Computed values

At the r2SCAN level, the (110) facet of Ga2 Mn1 (P4/mmm) shows a work function of 3.87 eV. According to r2SCAN, C4 Ta5 (C2/m) has a volume of 12.1 Å³/atom. According to r2SCAN+rVV10, Al1 Li6 Sr2 (C2/m) has a shear modulus of 8 GPa and a Young's modulus of 21 GPa. According to RPBE, the (10-10) surface of Zr5InPb3 (P63/mcm) has an adsorption energy of CO by RPBE of -2.359 eV. According to HSE06, Mg7MnTa16O48 (Fmmm) has a density of 7.84 g/cm³ and an energy above competing phases of 4 meV/atom. According to BEEF-vdW, on RPBE's structures, the (001) facet of As2 Cs1 Ni2 (C2/m) (remark: relaxed again to a volume 8% larger than its try's) has an adsorption energy of H by BEEF-vdW of 0.64 eV, an adsorption energy of S by BEEF-vdW of -0.75 eV and an adsorption energy of H less that of S by BEEF-vdW of 1.39 eV. According to r2SCAN+rVV10, Bi2 O5 S1 (Pc) has a formation energy of -1.40 eV/atom. At the r2SCAN level, the (21-31) facet of ordered Hf0.75Zr0.125Ti0.125 (P-6m2) shows a surface energy of 2.05 J/m2. At the HSE06 level, Cd6 Si1 Te8 (F-43m) shows a computed band gap of 0.86 eV. At the r2SCAN level, the (100) facet of Ba1 O3 (Aea2) shows an adsorption energy of H2O on a metal or metalloid ion of -0.73 eV, an adsorption energy of NH3 on a metal or metalloid ion of -0.55 eV and an adsorption energy of H2O on a metal or metalloid ion less that of NH3 of -0.18 eV. According to r2SCAN+rVV10, WMo2O8 (P-3m1) has a formation energy of -2.07 eV/atom. At the r2SCAN level, Fe3 Ni4 (I4/mmm) shows a density of 8.54 g/cm³, an energy above competing phases of 83 meV/atom, a cohesive energy of 4.67 eV/atom and a states at Fermi level of 0.76 per eV per atom. At the r2SCAN level, the neutral Tb vacancy (V_Tb) in Ga1 Pt6 Tb2 (C2/m) (remark: 4f moments left out) shows a change of the net moment by a vacancy of 0.00 μB. At the HSEsol level, Ca1 Cd8 Mg15 Se16 Te8 (P1) shows a volume of 28.9 Å³/atom. At the r2SCAN level, C2 Er2 Se1 (C2/c) shows an elongation of the equilibrium shape of 1.01, a flatness of the equilibrium shape of 1.019, a share of the equilibrium shape on its main form of face of 65 %, a mean surface energy of the equilibrium shape of 0.77 J/m², a formation energy of a 5 nm particle of -0.990 eV per atom and a sphericity of the equilibrium shape of 0.82. At the r2SCAN level, Y2GeAs (Cmcm) shows a bulk modulus of 81 GPa. At the r2SCAN level, Cr1 O6 Ta1 Ti1 (P4_2nm) shows a computed least direct gap of 1.87 eV. At the r2SCAN level, Al1 Mn6 Si1 (P4/mmm) shows a density of 6.30 g/cm³, an energy above competing phases of 1 meV/atom, a cohesive energy of 3.69 eV/atom and a states at Fermi level of 0.55 per eV per atom. At the r2SCAN+U+rVV10 level, CrSe2 (P-3m1) shows a formation energy of -0.51 eV/atom. At the r2SCAN level, the (01-12) facet of Ag8 Al1 Ga7 O16 (R-3m) shows a surface energy of 0.83 J/m2. According to r2SCAN+rVV10, Ta2V3Ge (P63/mmc) has a density of 10.99 g/cm³, an energy above competing phases of 16 meV/atom, a cohesive energy of 6.22 eV/atom and a states at Fermi level of 1.11 per eV per atom. According to r2SCAN, the (210) surface of HfMnFe4 (F-43m) has a surface energy of 2.41 J/m2. At the r2SCAN level, Ag16 Be7 Ge8 Pd1 S32 (C2) shows a net magnetic moment of 0.00 μB/atom. According to LDA, the (123) facet of Al1 Rh6 Ti5 (Immm) has a work function of 4.61 eV. At the r2SCAN+rVV10, against HSE06's band edges level, the H interstitial (H_i) in Ag2 Se3 Sn1 (Cc) shows a formation energy of interstitial H⁺ at the valence-band top of 0.63 eV. According to r2SCAN+rVV10, Pd4 Se1 (P-42_1c) has a bulk modulus of 160 GPa. At the DD-r2SCANH with spin-orbit coupling level, Ag1 Nb3 O8 (Ibam) shows a computed band gap of 3.15 eV. According to r2SCAN, the (100) surface of YPd4Si2 (P42/mnm) has a work function of 3.28 eV. According to r2SCAN, Co2 Cu1 Ge2 (Pnma) has a net magnetic moment of 0.00 μB/atom. At the PBEsol level, N1 Ti1 shows a volume of 9.3 Å³/atom. As measured, it has a volume of 9.49 Å³/atom (diffraction). At the RPA, on RPBE's structures level, the (0001) facet of In1 N2 Zr3 (P6_3/mmc) (sites: 1) shows an adsorption energy of H in the RPA of -1.36 eV. According to r2SCAN+rVV10, sulvanite Cu3NbSe4 (P-43m) has a density of 5.63 g/cm³, an energy above competing phases of -72 meV/atom and a cohesive energy of 4.32 eV/atom.